Calculated properties

## BaMgSiS4 (space group P21/m, No. 11), neutral vacant S site (Va_S) (site 1 of 3), periodic cell with 28 atoms
DFT-r2SCAN results
calculated max. energy gap near E_F: 2.761 eV
calculated HOMO-LUMO gap: 2.761 eV

## Pb3Se2Te (space group P2/m)
HSEsol results
calculated max. energy gap near E_F: 0.545 eV
calculated HOMO-LUMO gap: 0.545 eV

## CdSiP2 chalcopyrite
DFT-HSE06 results
calculated max. energy gap near E_F: 2.018 eV
calculated HOMO-LUMO gap: 2.018 eV
measured: band gap 2.2 eV (chalcopyrite, 298 K)

## Y3Cu3Sb4 (space group I-43d), P substituting for Sb, 1 in 16
DFT-HSE06 results
calculated max. energy gap near E_F: 0.650 eV
calculated HOMO-LUMO gap: 0.650 eV

## Ba4SbBr5 (space group C2/m, No. 12), Br-site Cl (Cl_Br) (3-fold site), 1 out of 15
RS-DDH results
calculated max. energy gap near E_F: 3.057 eV
calculated HOMO-LUMO gap: 3.057 eV

## K2NiF4-type Ba2ZrO4, Zr-site Ce (Ce_Zr), 1 out of 5
DFT-HSE06 results
calculated max. energy gap near E_F: 4.600 eV
calculated HOMO-LUMO gap: 4.600 eV

## K2YSbTe4 (space group P2/m), neutral Y vacancy, 32-atom cell
DFT-HSE06 results
calculated max. energy gap near E_F: 1.361 eV
calculated HOMO-LUMO gap: 0.000 eV
maximum local spin moment: 0.200 Bohr magnetons

## rosiaite-type MnSb2O6
WC results
remark: doubtful
calculated max. energy gap near E_F: 0.297 eV
measured: MnSb2O6 (P321): band gap 1.78 eV (nanostructure, photoacoustic spectroscopy)

## MgCd7Se6Te2 (space group C2)
DFT (LDA) results
calculated max. energy gap near E_F: 0.400 eV
calculated HOMO-LUMO gap: 0.400 eV

## LiInW2O8 (space group C2/c, No. 15), Li-site Cu (Cu_Li), 1 out of 4
DFT-r2SCAN results
calculated max. energy gap near E_F: 1.081 eV
calculated HOMO-LUMO gap: 1.081 eV

## HgZnTe2 (space group P63mc, No. 186)
DFT-r2SCAN results
calculated max. energy gap near E_F: 0.382 eV
calculated HOMO-LUMO gap: 0.382 eV

## orthorhombic CdP2, Cd-site Ir (Ir_Cd), 1 out of 16
DFT-PBEsol results
calculated max. energy gap near E_F: 0.606 eV
calculated HOMO-LUMO gap: 0.000 eV
measured: undoped CdP2 (phase not stated): band gap 2.02 eV

## 4H-SnS2
HISS results
calculated max. energy gap near E_F: 2.493 eV
calculated HOMO-LUMO gap: 2.493 eV
measured: band gap 2.22 eV (4-layer polytype, optical absorption)

## Mg2CdHgTe4 (space group I-4, No. 82)
HISS results
calculated max. energy gap near E_F: 2.299 eV
calculated HOMO-LUMO gap: 2.299 eV

## Ca2Au4SO7 (space group C2, No. 5), dopants far apart
vdW-DF3-opt1 results
calculated max. energy gap near E_F: 1.348 eV
calculated HOMO-LUMO gap: 1.348 eV

## Cd6S5Se (space group P-4m2, No. 115)
DFT-PBEsol results
calculated max. energy gap near E_F: 0.856 eV
calculated HOMO-LUMO gap: 0.856 eV

## InGa4P2As3 (space group I-4m2, No. 119)
DFT-HSE06 results
calculated max. energy gap near E_F: 1.427 eV
calculated HOMO-LUMO gap: 1.427 eV

## Al4P3As (space group P-4m2, No. 115)
DFT-HSE06 results
calculated max. energy gap near E_F: 2.062 eV
calculated HOMO-LUMO gap: 2.062 eV

## AgIn3As2Se2 (space group P-4m2, No. 115), neutral vacant Ag site (Va_Ag), periodic cell with 32 atoms
DFT-r2SCAN results
calculated max. energy gap near E_F: 0.255 eV
calculated HOMO-LUMO gap: 0.000 eV

## 3R-MoS2 (space group R3m, No. 160)
HISS results
calculated max. energy gap near E_F: 1.460 eV
calculated HOMO-LUMO gap: 1.460 eV

## ZnInPS (space group R3m, No. 160), Zn-site Cd (Cd_Zn), 1 out of 7
DFT-r2SCAN results
calculated max. energy gap near E_F: 1.245 eV
calculated HOMO-LUMO gap: 1.245 eV

## Mg3Zn4S2Se5 (space group R3m, No. 160)
SOGGA11 results
calculated max. energy gap near E_F: 1.872 eV
calculated HOMO-LUMO gap: 1.872 eV

## Li2MnSnSe4 (space group I-4, No. 82)
DFT-HSE06 results
calculated max. energy gap near E_F: 2.561 eV
calculated HOMO-LUMO gap: 2.561 eV
maximum local spin moment: 4.467 Bohr magnetons
measured: Li2MnSnSe4 (orthorhombic): band gap 2.03 eV

## SnGe6Si (space group Amm2, No. 38)
DFT-HSE06 results
calculated max. energy gap near E_F: 0.254 eV
calculated HOMO-LUMO gap: 0.254 eV